First-principles data

AuCu3-type lanthanum tristannide, (111) facet, 5.6 Å film
functional: DFT-PBE
surface formation energy: 0.55 J m⁻²

EuAg2Au3 (space group P6/mmm)
functional: DFT-PBEsol
formation energy: -0.34 eV per atom

BaSrBiCl (space group P4/mmm), (110) facet, 13.2 Å film
functional: PBE+D3(BJ)
theoretical band gap: 0.43 eV

orthorhombic InS (space group Pnnm)
functional: DFT (LDA)
theoretical band gap: 0.45 eV
observed: band gap = 1.9 eV (orthorhombic)

WSSe (space group P-3m1), Br substituting for Se, 1 in 8
functional: MS2
theoretical widest gap in the density of states around EF: 0.452 eV
theoretical electronic gap between occupied and empty levels: 0.000 eV
observed: WSSe (P3m1): optical gap = 1.84 eV (film, 1 layer, photoluminescence band centre)

AlInN2 (space group Cm)
functional: DFT-PBE
a-axis length: 12.23 angstrom
lattice parameter b: 3.332 angstrom
c: 5.822 angstrom
crystal density: 5.372 g/cm3
average distance from each atom to its closest neighbor: 1.974 angstrom
conventional unit cell angle β: 117.7 °

WMoTe4 (space group Pm), sheet, 2 layers
functional: PBE+D3(BJ)
N(EF): 0.186 states/eV per atom

Sc2ZnPb (space group P4/mmm), (110) facet, 9.8 Å film
functional: DFT-PBEsol
work function Φ: 3.98 eV

PbF2 (space group P212121), (001) surface, 16.1 Å film
functional: DFT-PBEsol
surface formation energy: 0.32 J m⁻²

InFe3O4Cl4, sheet
functional: HSE03
remark: not the ground state
largest local magnetic moment (spin contribution): 3.991 μB

rutile (titania), (110) facet, 13.0 Å film
functional: DFT-PBEsol
valence band maximum below the vacuum level: 7.43 eV
observed: ionisation energy = 8 eV ((110) face)

IrCo3Ni2 (space group P-3m1), (10-10) surface, 6.6 Å film
functional: DFT-PBEsol
surface formation energy: 2.69 J m⁻²

Hg3Li (space group P6_3/mmc), (0001) facet, 7.2 Å film
functional: DFT-PBEsol
work function Φ: 3.94 eV

Ga4TeSe2S (space group P2/m), sheet, 2 layers
functional: HSE06@PBE
theoretical direct gap Eg,dir: 2.091 eV

WTaS2Se2 (space group P3m1), arsenic dopant on a selenium site (next to 3 Ta), 1 in 8
functional: WC
mean density of states in a window of roughly ±0.4 eV centred on EF: 0.388 states/eV per atom

ThCl4 (space group I41/amd), (110) surface, 17.9 Å film
functional: r2SCAN+rVV10
remark: doubtful: it includes the strain energy of another functional's geometry
surface formation energy: 0.43 J m⁻²

AlBN2 (space group P3m1), (11-20) facet, 7.2 Å film
functional: DFT-PBE
surface formation energy: 0.94 J m⁻²

Mg5Zn2O7 (space group C2/m), copper dopant on a magnesium site (site 1 of 3), 20% Cu
functional: DFT-PBE
total magnetic moment per cell: 1 μB
largest local magnetic moment (spin contribution): 0.586 μB

GaAlNP (space group P3m1)
functional: MACE-MPA-0 (machine-learned potential)
mean atomic volume: 15.8 Å^3/atom

nickel monoboride, (001) film, about 9 Å thick, with P for the outermost B
functional: DFT-PBEsol
average distance from each atom to its closest neighbor: 2.001 angstrom
thickness between the outermost atoms: 8.435 angstrom
first-neighbor distance from a substitutional site to the film's host atoms: 2.190 angstrom

alpha-zirconium nitride iodide, sheet, 1 layer
functional: DFT (LDA)
valence band maximum below the vacuum level: 6.10 eV

InGaSe2 (space group P6_3mc)
functional: PBE+D3(BJ)
a-axis length: 3.892 angstrom
c: 16.41 angstrom
crystal density: 5.282 g/cm3
average distance from each atom to its closest neighbor: 2.571 angstrom
mean layer spacing: 8.206 angstrom

Mg2SSe (space group P3m1)
functional: DFT-PBEsol
remark: doubtful: it includes the strain energy of another functional's geometry
formation energy: -1.34 eV per atom

Ru3Ir5 (space group Amm2), neutral ruthenium antisite on the iridium site (site 3 of 3), 32-atom cell
functional: DFT-PBEsol
mean density of states in a window of roughly ±0.4 eV centred on EF: 0.982 states/eV per atom